Formula  Symmetry  System  Method  Volume per atom [Å3/atom]  experiment
Y₂Ga₂AlN₅  I4̄m2  -  GGA-PBEsol  13.6  -
Al2O3  Pbcn  -  GGA-PBEsol  8.4  Al2O3 (R-3c): volume = 8.50 Å³/atom (diffraction)
Na₄TeO₅  P1̄  at 12 GPa  PET-OMat-S+D3(BJ) (machine-learned potential)  10.7  Na4TeO5 (P-1) at ambient pressure: volume = 11.88 Å³/atom (diffraction)
zinc tin nitride  R3m  -  PET-OMAD-S+D3(BJ) (machine-learned potential)  13.2  -